## Co2AgAl in P-6m2, No. 187, Pb(Ag), 1 in 9
DFT (PBEsol) results
cell parameter a: 2.695 Å
c-axis lattice parameter: 8.206 Å
average bond length at the dopant site (12 nearest neighbors): 2.743 Å
volume change per atom: 1.772 %

## Mg4YPt2 in P4_2/mnm, No. 136, (001) face, 6.7 Å film
vdW-DF results
remark: doubtful
density of states within about 0.2 eV of the Fermi energy: 0.563 states/eV per atom

## Au2InBSe4 in I-4, No. 82
SCAN+rVV10 results
density of states within about 0.4 eV of the Fermi energy: 0.164 states/eV per atom

## HfFeNi4 in R3m, No. 160
HSE12s results
remark: doubtful: the cell isn't fully relaxed
theoretical bandgap: 0.00 eV

## Ti2In2N in R-3m, No. 166
PET-OMAD-S (machine-learned potential) results
E_f: -0.98 eV/atom

## HfMoAs in P-62m, (10-10) surface, 18.3 Å film
DFT (PBEsol) results
workfunction: 4.06 eV

## TiWO5 in Cm, (010) surface, 7.6 Å film
DFT (PBEsol) results
E_vac − E_VBM: 6.99 eV

## SrPtPoO6 in P312, (11-20) surface, 8.1 Å film
hybrid DFT (HSE06) results
theoretical bandgap: 1.33 eV

## Cd7HgSe7Te in Cm, No. 8, neutral H(i), 32-atom cell, from the pure elements
mBEEF results
remark: doubtful: it includes the strain energy of another functional's geometry
formation enthalpy: 1.50 eV

## TaV2Si6 in C222, W substituting for Ta, 1 in 4
DFT (r2SCAN) results
density of states within about 0.4 eV of the Fermi energy: 0.385 states/eV per atom

## Zr3PtN in Cmcm, No. 63
PET-OMAD-S (machine-learned potential) results
lowest Γ-point phonon frequency excluding acoustic modes (imaginary reported as negative): 80.73 cm^-1

## RbLiCdS2 in C2/m, No. 12, (010) face, 4.2 Å film
r2SCAN+D3(BJ)-ATM results
E_vac − E_VBM: 5.01 eV

## ZrTi4Ir in C2/m, No. 12, Mo(Ti) (13-fold site), 1 in 24
DFT (r2SCAN) results
energy of substitution: -0.01 eV

## Ga2Al5As7 in R3m, No. 160
DFT (r2SCAN) results
cell parameter a: 4.013 Å
c-axis lattice parameter: 68.78 Å

## LaCoO3 in Pnma, No. 62, (001) face, 8.1 Å film
hybrid DFT (HSE06) results
remark: doubtful
theoretical bandgap: 1.26 eV
expt.: bulk LaCoO3 (rhombohedral distorted perovskite, R-3c): band gap = 0.6 eV

## SnAu in Pm-3m, No. 221, (110) face, 12.3 Å film
PBEsol+D3(BJ) results
density of states within about 0.2 eV of the Fermi energy: 0.404 states/eV per atom

## Nb2C in Pnma, (010) surface, 4.6 Å film
DFT (r2SCAN) results
workfunction: 3.54 eV

## MgZr2N3 in Pnma, No. 62, Zn(Mg), 1 in 8
r2SCAN+SOC results
remark: doubtful: it includes the strain energy of another functional's geometry
energy of substitution: 2.39 eV

## SnGeSeTe in R3m, No. 160, neutral Te(Sn), 28-atom cell, from the pure elements
DFT (PBEsol) results
remark: doubtful
formation enthalpy: 1.65 eV

## MnFeCo3Ni3 in Pmmm, No. 47, Cu(Mn), 1 in 4
DFT (r2SCAN) results
remark: doubtful: the cells may differ in a second way, such as a distortion that only some of them made, so their differences needn't come from the stated change
energy of substitution: 0.86 eV

## Cu2GaAlO4 in P-3m1, Sn substituting for Ga, 1 in 4
DFT (PBEsol) results
energy of substitution: 2.90 eV

## BaSb3 in C2/m
DFT-LDA results
density of states within about 0.4 eV of the Fermi energy: 0.217 states/eV per atom

## Ac2S2Te in P-3m1, No. 164
PET-MAD-S 1.6+D3(BJ) (machine-learned potential) results
lowest Γ-point phonon frequency excluding acoustic modes (imaginary reported as negative): 54.89 cm^-1

## orthorhombic CuGeO3, 2D sheet, 2 layers
HSE06+D3(BJ) results
remark: not the ground state
largest local magnetic moment (spin contribution): 0.767 Bohr magnetons

## CsGdS2 in P63/mmc, Cl substituting for S, 1 in 16
hybrid DFT (HSE06) results
remark: doubtful
net spin magnetisation per cell: 56.5 Bohr magnetons
largest local magnetic moment (spin contribution): 6.894 Bohr magnetons

## Sn4TeS7, 2D sheet
DFT (PBEsol) results
remark: doubtful
E_vac − E_VBM: 6.22 eV

## Fe2Co3Ge in P-3m1, No. 164, (10-10) face, 3.4 Å film
DFT (r2SCAN) results
workfunction: 4.22 eV

## WPd7 in I4/mmm, No. 139, Pt(Pd) (next to 8 Pd and 4 W), 1 in 28
DFT (PBEsol) results
remark: doubtful: it relaxed to a cell whose proportions differ from the given one's by over 8%
energy of substitution: -0.26 eV

## ScPdGa4 in P21/m, Zn substituting for Ga (5-fold site), 1 in 16
DFT (r2SCAN) results
energy of substitution: 0.09 eV

## Cr6AlP in Pm-3, No. 200, Bi(P), 1 in 4
DFT (PBEsol) results
energy of substitution: 4.46 eV

## Zr2AsN, (110)-oriented film, about 8 Å thick ({100} on the underlying cubic axes), with C for the outermost As
DFT (PBEsol) results
remark: doubtful
density of states within about 0.2 eV of the Fermi energy: 0.331 states/eV per atom

## VNiGa in P-6m2, No. 187, Pb(Ga), 1 in 12
DFT (PBEsol) results
energy of substitution: 2.28 eV